According to r²SCAN, MnCuZnGa [Pmmm] has a maximum magnetic moment on an individual atom of 3.48 μB, a J<sub>s</sub> of 0.00 T, a magnitude of the spin polarisation of the Fermi-level density of states of 0.00 % and an energetic preference for ferromagnetism over the lowest-lying alternative ordering of -80 meV per magnetic atom.
At the r2SCAN+U level, BaSm<sub>2</sub>CoO<sub>5</sub> [Imm2] (remark: 4f moments left out) shows a maximum magnetic moment on an individual atom of 2.46 μB, a J<sub>s</sub> of 0.00 T and an energetic preference for ferromagnetism over the lowest-lying alternative ordering of -53 meV per magnetic atom.
At the r²SCAN level, Ba<sub>3</sub>CoO<sub>5</sub> [P4/ncc] shows a maximum magnetic moment on an individual atom of 2.93 μB, a J<sub>s</sub> of 0.00 T and an energetic preference for ferromagnetism over the lowest-lying alternative ordering of -3 meV per magnetic atom.
According to r²SCAN, α-Sr2CrO4 [I4/mmm] has a maximum magnetic moment on an individual atom of 1.59 μB, a J<sub>s</sub> of 0.00 T, a magnitude of the spin polarisation of the Fermi-level density of states of 0.00 % and an energetic preference for ferromagnetism over the lowest-lying alternative ordering of -16 meV per magnetic atom.
According to r2SCAN+U, Ca4MnO5 [C2/m] has a maximum magnetic moment on an individual atom of 4.35 μB, a J<sub>s</sub> of 0.00 T and an energetic preference for ferromagnetism over the lowest-lying alternative ordering of -2 meV per magnetic atom.
At the r²SCAN level, Ti<sub>4</sub>In<sub>2</sub>CO [P-3m1] (remark: the magnetic order is undecided) shows a maximum magnetic moment on an individual atom of 0.31 μB, a J<sub>s</sub> of 0.00 T, a magnitude of the spin polarisation of the Fermi-level density of states of 0.00 % and an energetic preference for ferromagnetism over the lowest-lying alternative ordering of -3 meV per magnetic atom.
According to r²SCAN, eta-Mo<sub>3</sub>Fe<sub>3</sub>N [Fd-3m] has a maximum magnetic moment on an individual atom of 2.81 μB, a J<sub>s</sub> of 1.13 T, a magnitude of the spin polarisation of the Fermi-level density of states of 1 % and an energetic preference for ferromagnetism over the lowest-lying alternative ordering of 119 meV per magnetic atom.
According to r²SCAN, CaYCo4 [F-43m] has a maximum magnetic moment on an individual atom of 1.68 μB, a J<sub>s</sub> of 0.62 T and a magnitude of the spin polarisation of the Fermi-level density of states of 81 %.
At the r²SCAN level, FeRu<sub>8</sub> [I4/mmm] shows a maximum magnetic moment on an individual atom of 3.01 μB, a J<sub>s</sub> of 0.29 T, a magnitude of the spin polarisation of the Fermi-level density of states of 14 % and an energetic preference for ferromagnetism over the lowest-lying alternative ordering of 19 meV per magnetic atom.
At the r2SCANh level, HfV<sub>2</sub>O<sub>6</sub> [C2/m] (remark: the magnetic order is undecided) shows a maximum magnetic moment on an individual atom of 0.72 μB, a J<sub>s</sub> of 0.00 T and an energetic preference for ferromagnetism over the lowest-lying alternative ordering of -1 meV per magnetic atom.
At the r2SCAN+rVV10 level, LiVCl<sub>4</sub> [C2/m] shows a maximum magnetic moment on an individual atom of 1.70 μB, a J<sub>s</sub> of 0.00 T and an energetic preference for ferromagnetism over the lowest-lying alternative ordering of -14 meV per magnetic atom.
At the r²SCAN level, Zr<sub>6</sub>CoGa<sub>2</sub> [P-62m] (remark: the magnetic order is undecided) shows a maximum magnetic moment on an individual atom of 0.11 μB, a J<sub>s</sub> of 0.08 T, a magnitude of the spin polarisation of the Fermi-level density of states of 10 % and an energetic preference for ferromagnetism over the lowest-lying alternative ordering of 2 meV per magnetic atom.
According to r²SCAN, Ba<sub>2</sub>GdO<sub>4</sub> [I4/mmm] has a maximum magnetic moment on an individual atom of 6.64 μB, a J<sub>s</sub> of 0.54 T, a magnitude of the spin polarisation of the Fermi-level density of states of 100 % and an energetic preference for ferromagnetism over the lowest-lying alternative ordering of 16 meV per magnetic atom.
At the r2SCAN+U level, SrMgFe(PO4)2 [P-1] shows a maximum magnetic moment on an individual atom of 3.39 μB, a J<sub>s</sub> of 0.00 T and an energetic preference for ferromagnetism over the lowest-lying alternative ordering of -1 meV per magnetic atom.
According to HSEsol, MoOF<sub>3</sub> [P2<sub>1</sub>/c] (remark: the magnetic order is undecided) has a maximum magnetic moment on an individual atom of 0.39 μB and a J<sub>s</sub> of 0.16 T.
According to r2SCAN+U, CuNi<sub>2</sub>SeO<sub>6</sub> [P1] has a maximum magnetic moment on an individual atom of 1.67 μB, a J<sub>s</sub> of 0.00 T and an energetic preference for ferromagnetism over the lowest-lying alternative ordering of -21 meV per magnetic atom.
According to r²SCAN, Fe<sub>13</sub>Pt<sub>3</sub> [Amm2] has a maximum magnetic moment on an individual atom of 3.03 μB, a J<sub>s</sub> of 2.21 T, a magnitude of the spin polarisation of the Fermi-level density of states of 50 % and an energetic preference for ferromagnetism over the lowest-lying alternative ordering of 87 meV per magnetic atom.
According to r²SCAN, MnSbO4 [P21/c] (remark: the magnetic order is undecided) has a maximum magnetic moment on an individual atom of 3.32 μB, a J<sub>s</sub> of 0.71 T and an energetic preference for ferromagnetism over the lowest-lying alternative ordering of 0.0 meV per magnetic atom.
According to r²SCAN, FeNi<sub>2</sub>B [Pnma] has a maximum magnetic moment on an individual atom of 2.76 μB, a J<sub>s</sub> of 1.01 T, a magnitude of the spin polarisation of the Fermi-level density of states of 39 % and an energetic preference for ferromagnetism over the lowest-lying alternative ordering of 34 meV per magnetic atom.
According to r²SCAN, MgTa<sub>3</sub>Fe<sub>8</sub> [P3m1] has a maximum magnetic moment on an individual atom of 2.49 μB, a J<sub>s</sub> of 1.11 T, a magnitude of the spin polarisation of the Fermi-level density of states of 19 % and an energetic preference for ferromagnetism over the lowest-lying alternative ordering of 10 meV per magnetic atom.
At the r²SCAN level, TbFe6Sn6 [Cmcm] (remark: 4f moments left out; the magnetic order is undecided) shows a maximum magnetic moment on an individual atom of 2.73 μB, a J<sub>s</sub> of 0.00 T, a magnitude of the spin polarisation of the Fermi-level density of states of 0.00 % and an energetic preference for ferromagnetism over the lowest-lying alternative ordering of -2 meV per magnetic atom.
According to r2SCAN+U, LiNbO3-type FeScO<sub>3</sub> has a maximum magnetic moment on an individual atom of 3.91 μB, a J<sub>s</sub> of 0.00 T and an energetic preference for ferromagnetism over the lowest-lying alternative ordering of -165 meV per magnetic atom. As measured, it has an ordered moment of 3.71 μB (for Fe, roughly, at 5 K).
At the r2SCAN+U level, BaMo<sub>4</sub>(PO<sub>4</sub>)<sub>6</sub> [P1] shows a maximum magnetic moment on an individual atom of 1.12 μB, a J<sub>s</sub> of 0.19 T and an energetic preference for ferromagnetism over the lowest-lying alternative ordering of 1 meV per magnetic atom.
According to r²SCAN, Sc<sub>3</sub>VO [P4/mmm] has a maximum magnetic moment on an individual atom of 2.99 μB, a J<sub>s</sub> of 0.00 T, a magnitude of the spin polarisation of the Fermi-level density of states of 0.00 % and an energetic preference for ferromagnetism over the lowest-lying alternative ordering of -189 meV per magnetic atom.
According to PBEsol, Sc<sub>2</sub>Zr<sub>3</sub>N<sub>4</sub> [P-3m1] (remark: the magnetic order is undecided) has a maximum magnetic moment on an individual atom of 0.05 μB, a J<sub>s</sub> of 0.04 T and a magnitude of the spin polarisation of the Fermi-level density of states of 32 %.
According to r2SCAN+rVV10, ordered Ta<sub>0.5</sub>Nb<sub>0.5</sub>S<sub>2</sub> [Pm] has a maximum magnetic moment on an individual atom of 0.47 μB, a J<sub>s</sub> of 0.00 T and an energetic preference for ferromagnetism over the lowest-lying alternative ordering of -34 meV per magnetic atom.
At the r2SCAN+U level, mcbirneyite (Cu<sub>3</sub>V<sub>2</sub>O<sub>8</sub>) shows a maximum magnetic moment on an individual atom of 0.67 μB, a J<sub>s</sub> of 0.00 T and an energetic preference for ferromagnetism over the lowest-lying alternative ordering of -10 meV per magnetic atom.
At the r2SCAN+U level, GaV<sub>2</sub>O<sub>6</sub> [Cm] (remark: the magnetic order is undecided) shows a maximum magnetic moment on an individual atom of 0.69 μB, a J<sub>s</sub> of 0.10 T and an energetic preference for ferromagnetism over the lowest-lying alternative ordering of 0.0 meV per magnetic atom.
According to r²SCAN, Ba<sub>7</sub>Sn<sub>3</sub>O<sub>2</sub> [Cmmm] has a maximum magnetic moment on an individual atom of 0.29 μB, a J<sub>s</sub> of 0.00 T, a magnitude of the spin polarisation of the Fermi-level density of states of 0.00 % and an energetic preference for ferromagnetism over the lowest-lying alternative ordering of -19 meV per magnetic atom.
According to r2SCAN+rVV10, orthorhombic GdScO<sub>3</sub> has a maximum magnetic moment on an individual atom of 6.85 μB, a J<sub>s</sub> of 0.00 T and an energetic preference for ferromagnetism over the lowest-lying alternative ordering of -2 meV per magnetic atom.
At the r²SCAN level, double perovskite Y<sub>2</sub>NiMnO<sub>6</sub> shows a maximum magnetic moment on an individual atom of 2.60 μB and a J<sub>s</sub> of 0.54 T. Experiment gives Y2NiMnO6 (P21/c) an ordered moment of 3.12 μB (for Mn, 10 K, neutron powder diffraction) and a saturation moment per atom of 0.485 μB (polycrystal, magnetisation at 5 K and 5 T).
According to r²SCAN, Mn6Rh6Ga3Ge [R-3m] (remark: the magnetic order is undecided) has a maximum magnetic moment on an individual atom of 3.88 μB, a J<sub>s</sub> of 0.10 T, a magnitude of the spin polarisation of the Fermi-level density of states of 5 % and an energetic preference for ferromagnetism over the lowest-lying alternative ordering of -118 meV per magnetic atom.